Computed values

GGA-PBEsol gives TaWGe2Si2 (space group Cm) a V/N of 15 A^3/atom.
GGA-PBEsol gives the (010) surface of ordered GaAs0.75Sb0.25 (space group No. 8) (10.2 Å film) a mean distance to the closest neighbouring atom of 2.469 Å, a slab thickness between the outermost nuclei of 9.050 Å and a minimum distance between any two atoms of 2.409 Å.
PBE+D3(BJ) gives In_Si in zinc-blende SiC (1 in 16) (remark: doubtful: it includes the strain energy of another functional's geometry) an energy of substitution of 4.4 eV.
PET-OMat-S (machine-learned potential) predicts that W_Zr in Hf2Zr2CN3 (space group No. 166) (1 in 8) has an energy of substitution of 3.7 eV.
PW91 gives NbIrSi (space group No. 62) a near-Fermi-level density of states (DOS, window half-width ≈ 0.4 eV) of 0.391 states/eV per atom.
r²SCAN+rVV10 gives Ga3Sc2AlP5N (space group P31m) (remark: doubtful: it includes the strain energy of another functional's geometry) a Ga3Sc2AlN6–Ga3Sc2AlP6 mixing energy (P31m endmembers as reference) of 156.5 meV/atom.
SCAN gives ordered In0.5Al0.5P0.5Sb0.5 (space group No. 160) a near-Fermi-level density of states (DOS, window half-width ≈ 0.4 eV) of 0.071 states/eV per atom.
Experiment gives CuInO2 (R-3m) a volume of 13.60 Å³/atom (diffraction). GGA-PBEsol gives delafossite CuInO2 (space group R-3m) a V/N of 14 A^3/atom.
GGA-PBE gives a (111) film of ordered Ca0.25Sr0.75 (about 14 Å thick) (remark: doubtful) a near-Fermi-level density of states (DOS, window half-width ≈ 0.2 eV) of 1.256 states/eV per atom.
GGA-PBE gives B20 PtAl (space group No. 198) (remark: doubtful) a near-Fermi-level density of states (DOS, window half-width ≈ 0.4 eV) of 0.162 states/eV per atom.
Experiment gives WS2 (R3m) an ionisation energy of 5.74 eV (film, 1 layer). HSE gives a sheet of rhombohedral WS2 (1 layer) an ionization potential of 6.1 eV.
GGA-PBE predicts that the (110) surface of Fe3Si (space group Fm-3m) (5.9 Å film) has a work function φ of 4.8 eV.
HSE06@PBE predicts that a sheet of 3R-MoSe2 (2 layers) (remark: doubtful) has an electron affinity χ of 3.6 eV.
GGA-PBEsol predicts that CsKMnH6 (space group No. 216) has an enthalpy of formation of -0.1 eV per atom.
WC gives As_Sb (4-fold site) in Ir3Ge7-type Mo3Sb7 (7.14% As) (remark: doubtful) a near-Fermi-level density of states (DOS, window half-width ≈ 0.4 eV) of 0.723 states/eV per atom.
In experiments on CdSnO3 (Pnma), the band gap is 3.0 eV (powder). GGA-PBE gives CdSnO3 (space group No. 12) a theoretical bandgap of 0.8 eV.
GGA-PBE predicts that the (11-20) surface of AuCuI2 (space group No. 156) (4.4 Å film) has an electron affinity χ of 3.3 eV.
vdW-DF2 gives a sheet of ordered Al0.5In1.5SbBi (space group No. 42) (2 layers) (remark: doubtful) a near-Fermi-level density of states (DOS, window half-width ≈ 0.2 eV) of 0.181 states/eV per atom.
GGA-PBEsol gives arsenolamprite (As) a near-Fermi-level density of states (DOS, window half-width ≈ 0.2 eV) of 0.087 states/eV per atom.
MACE-MPA-0 (machine-learned potential) gives the (001) surface of IrPt2 (space group No. 71) (8.3 Å film) a surface energy γ of 1.9 J/m2.
PET-OMAD-S (machine-learned potential) predicts that ordered PdGe0.5Si0.5 (space group No. 31) (remark: without LO-TO splitting) has a highest Γ-point phonon frequency of 361 cm^-1.
HSE06@PBE gives a sheet of ZrSe2 a theoretical bandgap of 1.4 eV.
WC gives Ge_i^{0} in ordered Si0.5Ge0.25Sn0.25 (space group No. 160) (52-atom cell, from the pure elements) (remark: doubtful: it includes the strain energy of another functional's geometry) a formation energy of 2.3 eV.
DFT-LDA gives the (110) surface of Fe2CoPd (space group No. 123) (3.9 Å film) a near-Fermi-level density of states (DOS, window half-width ≈ 0.2 eV) of 0.889 states/eV per atom, a DOS spin polarization near EF of -62.30 % and a maximum local spin moment of 2.975 Bohr magnetons.
EAM (force field) predicts that the (0001) surface of Cu2Al3 (space group No. 164) (10.0 Å film) has a surface energy γ of 1.0 J/m2.
Measurements on WSSe (P3m1) find an optical gap of 1.84 eV (film, 1 layer, photoluminescence band centre). HSE06@PBE predicts that WSSe (space group No. 164) has a theoretical bandgap of 1.2 eV.
GGA-PBEsol gives the (001) surface of Ni3Al4 (space group No. 12) (9.0 Å film) a surface energy γ of 1.6 J/m2.
SCAN predicts that the (0001) surface of beta-Si3N4 (7.3 Å film) has an ionization potential of 6.0 eV.
BLYP gives a neutral Al vacancy in Mg2GaAl3O8 (space group R-3m) (28-atom cell, from the pure elements) (remark: doubtful: it includes the strain energy of another functional's geometry) a formation energy of 11.8 eV.
LAK gives a sheet of Bi3Sb3Se5S4 a harmonic average of the effective mass of holes over crystal directions of 1.186 m₀.
DFT-LDA gives YGaAl2O6 (space group No. 155) (remark: doubtful: it includes the strain energy of another functional's geometry) an enthalpy of formation of -3.1 eV per atom.
PW91 gives the (101) surface of MnSi2 (space group No. 140) (7.2 Å film) (remark: doubtful: it includes the strain energy of another functional's geometry) a surface energy γ of 1.6 J/m2.